Simulation summary

[GGA-PBEsol] Bi2Sb4Te9, 2D sheet: unit cell dimension a = 4.269 Å, unit-cell edge length b = 22.23 Å, average nearest-neighbor distance = 3.011 Å, z_max − z_min of the atomic positions = 7.462 Å
[GGA-PBE] BaAl2 [P4/nmm]: average DOS within approximately ±0.2 eV of the Fermi level = 0.276 states/eV per atom
[rSCAN] CrFePtAu [Pmm2]: cell volume per atom = 14.9 Å³ per atom
[GGA-PBEsol] Ru [Fm-3m]: cell volume per atom = 13.4 Å³ per atom [experimental value: Ru (P63/mmc): volume = 13.55 Å³/atom (diffraction)]
[PET-OMat-S (machine-learned potential)] Cr3Si-type Nb3Pt: cell volume per atom = 17.6 Å³ per atom [experimental value: volume = 16.96 Å³/atom (diffraction)]
[GGA-PBE] ordered Hf0.2Zr0.8N [I4/m], uniaxial [001] strain of -1%: average DOS within approximately ±0.2 eV of the Fermi level = 0.314 states/eV per atom
[PET-OMAD-S+D3(BJ) (machine-learned potential)] Sb3GaSe4Te2, 2D sheet, biaxially strained in plane by +1.5% (remark: without LO-TO splitting): ω_max(Γ) = 260 cm⁻¹
[PET-MAD-S 1.6 (machine-learned potential)] ordered In0.5Al0.5N [Pmn21], (001) plane strained biaxially by -3%: strain energy = 27.93 meV/atom, mean in-plane stress (negative in compression) = -12.12 GPa
[GGA-PBE] SnGe7 [R3], +1.2% biaxial strain in the (0001) plane: cell volume per atom = 23.5 Å³ per atom
[DFT-LDA] CoRu2Ni [P3m1] (remark: doubtful: it includes the strain energy of another functional's geometry): formation energy per atom = 0.12 eV per atom
[GGA-PBE] TaCo6Ge6 [P6/mmm], uniaxial [1-100] strain of +2%: cell volume per atom = 13.2 Å³ per atom
[DFT-LDA] TiCrN2 [P4/mmm], (110) plane strained biaxially by -2.4%: net magnetic moment μ = 0.51 μ_B/atom